Calculated properties

Within PBEsol, Zr₄Pd₃Au (#6) is found to have an energy of formation of -0.6 eV/atom.
Measurements on CoPd3 (alloy, Fm-3m) find an ordered moment of 2 μB (for Co, neutron diffuse scattering). CoPd₃ (#59) was studied in r2SCAN, where its density of states within about 0.2 eV of the Fermi level equals 0.897 states/eV per atom, its spin polarisation near the Fermi level equals -64.23 % and its largest spin moment on one atom equals 2.337 μB.
Mn₃Fe₆Co₂Ni₄ (#2) was studied in r2SCAN, where its net moment equals 2.2 μB/atom.
Within PBEsol, Sc₂Cu₂Al₂InSn (#65) is found to have a bulk modulus of 93 GPa.
Experiment gives unstrained NbPt3 (P21/m) a volume of 15.35 Å³/atom (diffraction). Within PET-OMat-S (machine-learned potential), NbPt₃ (#11) (-2.4% biaxial strain in the (010) plane) is found to have a volume of 16 Å³/atom.
Rb₆OSe₂ (#164) was studied in r2SCAN (remark: doubtful), where its hole mass (harmonic mean over directions) equals 2.313 m_e.
ordered SrSe₀.₂₅Te₀.₇₅ (#65) (-1.2% uniaxial strain along [100]) was studied in r2SCAN, where its hole mass (harmonic mean over directions) equals 0.403 m_e, its energy relative to the unstrained cell equals 0.903 meV/atom and its uniaxial stress, positive in tension equals -0.633 GPa.
Within PBEsol, Ti₂CoRuGe₂ (#26) is found to have a lowest optical phonon at the zone centre (negative if imaginary) of 50.48 cm⁻¹.
MnPd₄ (#2) (+0.5% uniaxial strain along [010]) was studied in r2SCAN, where its net moment equals 0.0 μB/atom.
Within r2SCAN, CaPdSi₂Ge (#107) is found to have a density of 4.982 g/cm³, a mean distance to the nearest neighbour of 2.571 Å, a lattice constant a of 4.254 Å, a lattice constant c of 10.14 Å and a mean distance from the Si site to its 8 nearest neighbours of 2.751 Å.
TaNbO₅ (#8) (+1.5% shear strain between [001] and [010]) was studied in HSE06, where its mean distance to the nearest neighbour equals 1.855 Å, its shortest distance from O to its first shell of neighbours equals 1.822 Å and its longest distance from O to its first shell of neighbours equals 2.085 Å.
Within PET-OMat-S (machine-learned potential), NiCo₃B₂ (#42) is found to have a bulk modulus of 260 GPa.
Within r2SCAN, K₂Li₂HfS₄ (#12) (on the lattice of K2Li2HfSe4) is found to have a shear modulus (Hill average) of 15.63 GPa, a Young's modulus (Hill average) of 37.27 GPa, a Poisson's ratio (Hill average) of 0.193, a longitudinal speed of sound in a polycrystal of 3.675 km/s and a transverse speed of sound in a polycrystal of 2.268 km/s.
FeMnPtPd₂Ni₃ (#6) (at 6 GPa) was studied in PET-OMat-S (machine-learned potential), where its volume equals 12 Å³/atom.
C₅H₄O₃ (#14) (at 4 GPa) was studied in r2SCAN+D3(BJ), where its hole mass (harmonic mean over directions) equals 3.400 m_e.
Cs₂NaZnF₆ (#225) (+1% biaxial strain in the (111) plane, other dimensions held) was studied in PBEsol, where its energy relative to the unstrained cell equals 0.936 meV/atom and its mean in-plane stress, positive in tension equals 0.882 GPa.